Simulation summary

Bi2AlZnCu [Pmmm] | PBE+D3(BJ) | average volume per atom 23 Å³ per atom
CoMnTl2Br6 [P-3m1] | DFT (PBE) | average volume per atom 31 Å³ per atom
ordered GaAs0.25P0.75 [P-43m], +2.4% uniaxial strain along [110] | DFT (PBE) | average volume per atom 22 Å³ per atom
TiGe3O8 [C2/m] | DFT (PBE) | average volume per atom 10 Å³ per atom
ZrHf2SiO8 [Cmmm] | DFT (PBEsol) | average volume per atom 11 Å³ per atom
NbRuN2 [P3m1] | PET-OMAD-S (machine-learned potential) | average volume per atom 12 Å³ per atom
ordered SnS1.75Se0.25 [R3m] | DFT (PBE) | average volume per atom 25 Å³ per atom
ordered Ta0.8Nb0.2C [P-6m2] | r2SCAN meta-GGA | average volume per atom 12 Å³ per atom
AuK5O2I2 [Pbam], at 4 GPa | WC | average volume per atom 24 Å³ per atom; vs experiment: AuK5O2I2 (Pbam) at ambient pressure: volume = 27.84 Å³/atom (diffraction)
AgPd2 [Cmcm], at 8 GPa | EAM (force field) | average volume per atom 15 Å³ per atom
Ti2TaNbSi2Ge2 [Pmm2], +2% biaxial strain in the (010) plane | DFT (PBE) | average volume per atom 16 Å³ per atom
NbTaNa2O6 [P4/m], +1% biaxial strain in the (001) plane | PET-OMAD-S (machine-learned potential) | average volume per atom 12 Å³ per atom
Ga2In3ScN6 [Cm] | DFT (PBEsol) | average volume per atom 14 Å³ per atom
GdTiFe11 [Imm2] | PBE+U | average volume per atom 13 Å³ per atom
In3BN4 [Pm] | DFT (PBE) | average volume per atom 13 Å³ per atom
TiNb2CN2 [P3m1], +2.4% uniaxial strain along [11-20] | SevenNet-l3i5 (machine-learned potential) | average volume per atom 11 Å³ per atom